Calculated properties

PBE run on KLaO2 in R-3m, Hf substituting for La, 1 in 7 finished: calculated maximum bandgap in the neighbourhood of the Fermi energy = 3.807 eV, calculated electronic gap between occupied and empty levels = 0.000 eV
vdW-DF-cx run on Ta₂Se₅ in C2/m, no. 12 finished: E_f = -0.62 eV atom⁻¹
LDA run on gamma-GaSe, two-dimensional structure, N = 2 layers finished: calculated energy gap = 1.55 eV [experimental value: GaSe (R3m): band gap = 3.5 eV (film, doped, 1 layer, 77 K, Scanning tunnelling spectroscopy)]
r2SCAN run on ordered Cd₀.₂₅Zn₀.₇₅O in P3m1, no. 156, (112̄0)-oriented surface, 6.6 Å thick film finished: valence band maximum below the vacuum level = 6.11 eV
PBEsol run on NiAs-type CrSb (remark: doubtful: it includes the strain energy of another functional's geometry) finished: E_f = 0.18 eV atom⁻¹ [experimental value: formation enthalpy = -6 kJ/mol (give or take 0.028, at 298 K, by direct synthesis calorimetry)]
PBEsol run on K3BiO3 in P213 finished: Hill shear modulus = 9.98 GPa, aggregate Young's modulus Y (VRH) = 25.64 GPa, elastic constant C11 = 32.09 GPa, elastic constant C12 = 13.70 GPa
r2SCAN run on TaWN2 in P3m1, (11-20) surface, 9.1 Å film (remark: doubtful: it includes the strain energy of another functional's geometry) finished: surface formation energy = 1.07 J m-2
HSE06@PBE run on KSbS2 in C2/c, (001) surface, 11.9 Å film finished: calculated lowest direct bandgap = 2.162 eV [experimental value: bulk KSbS2 (C2/c): band gap = 1.67 eV (polycrystal, 300 K, database entry flagged as not calculated)]
PBEsol run on arsenopyrite FeAsS finished: mean atomic volume = 13.9 A^3/atom [experimental value: volume = 14.62 Å³/atom (diffraction)]
PBEsol run on WTa₂ in Fmmm, no. 69, (0 1 0)-oriented surface, 6.9 Å thick film finished: vacuum work function = 4.87 eV
r2SCAN run on BaCl₂, slab model of the (101̄0) surface, roughly 14 angstroms thick finished: valence band maximum below the vacuum level = 7.18 eV
PBEsol run on Mg3ZnO4 in R-3m finished: E_f = -2.42 eV atom⁻¹
HSE06@PBE run on rutile HfO₂ in P4₂/mnm, no. 136, (0 0 1)-oriented surface, 4.8 Å thick film finished: calculated lowest direct bandgap = 4.092 eV [experimental value: bulk HfO2 (monoclinic, P21/c): smallest direct gap = 5.61 eV (powder, 300 K, diffuse reflectance)]
SevenNet-l3i5 (machine-learned potential) run on D022 NbAl3 in I4/mmm, Hf substituting for Nb, 1 in 9 finished: energy of substitution = 0.13 eV
PBE run on ordered Mg₀.₅Zn₀.₅O in C2/m, no. 12 finished: calculated energy gap = 2.22 eV [experimental value: Mg0.5Zn0.5O (alloy, P63mc): band gap = 4.5 eV (film)]
PBEsol run on hcp Au in P6₃/mmc, no. 194, (0001)-oriented surface, 17.0 Å thick film (remark: doubtful: the k-mesh, or the interpolation on it, may be too coarse) finished: vacuum work function = 5.26 eV [experimental value: Au (phase not stated): work function = 5.1 eV (clean surface in vacuum)]
PET-OMat-S (machine-learned potential) run on RuNiGaAl in P4mm, no. 99, (1 1 0)-oriented surface, 6.3 Å thick film finished: surface formation energy = 1.60 J m-2
PBEsol run on Ta₃B₂, slab model of the (100) surface, thickness ~9 Å, Mo replacing the outermost Ta atoms finished: electronic density of states near the Fermi level (within about 0.2 eV) = 0.598 states/eV per atom
PBE run on ordered Ta₀.₅Nb₀.₅N in Pmm2, no. 25, neutral Ta-site vacancy, supercell of 32 atoms finished: mean outward relaxation of the nearest neighbours around the defect = 0.114 Å, maximum atomic displacement in the host lattice = 0.148 Å
PBEsol run on wilkmanite (Ni3Se4) in C2/m, (110) surface, 3.5 Å film (remark: doubtful) finished: electronic density of states near the Fermi level (within about 0.2 eV) = 0.660 states/eV per atom
PBEsol run on NaTlIn₂C₂ in P6̄m2, no. 187, Pb substitutional on Tl, 1 out of 4 finished: energy of substitution = 0.29 eV
EAM (force field) run on FePt₄Co₂Ni in P4̄m2, no. 115 finished: mean atomic volume = 12.8 A^3/atom
r2SCAN+rVV10 run on Sc₃In₄GaBAl₃N₁₂ in P3, no. 143, neutral In-site vacancy (site 3 of 4), pure-element reservoirs, 24-atom supercell finished: E_form = 6.20 eV
r2SCAN+rVV10 run on LaAsI₆ in R3, no. 146 finished: calculated energy gap = 2.72 eV
r2SCAN+D3(BJ) run on NiTeSe in P3m1, no. 156, neutral H interstitial, supercell of 27 atoms finished: maximum atomic displacement in the host lattice = 0.404 Å
PBE run on ordered Ga₀.₅Al₀.₅N in P3m1, no. 156, neutral Ga self-interstitial, supercell of 36 atoms finished: net spin magnetic moment per cell = 1 μB, max. atomic spin moment ms = 0.183 μB
revTPSS run on Sn₂SiHfO₈ in Pmmm, no. 47 (remark: doubtful: it includes the strain energy of another functional's geometry) finished: E_mix (ref. Sn₃HfO₈ and Si₃HfO₈, both Pmmm) = 90.46 meV/atom
PET-OMAD-S (machine-learned potential) run on In2GaP3 in P3m1, (11-20) surface, 8.1 Å film finished: surface formation energy = 0.69 J m-2
PBE run on epsilon-FeSi in P213, neutral Si-on-Fe antisite, 32-atom cell finished: net spin magnetic moment per cell = 2.003 μB, max. atomic spin moment ms = 0.423 μB
PBE+D3(BJ) run on wurtzite SnC in P6₃mc, no. 186, -0.75% biaxial strain in the (0001) plane finished: calculated maximum bandgap in the neighbourhood of the Fermi energy = 1.526 eV, calculated electronic gap between occupied and empty levels = 1.526 eV
PBE+D3(BJ) run on Bi4SeTe5 in Pm, sheet, 1 layer finished: cleavage energy Ecl = 0.44 J m-2
PBEsol run on CdCoF4 in Cmmm, (010) surface, 6.9 Å film finished: max. atomic spin moment ms = 2.670 μB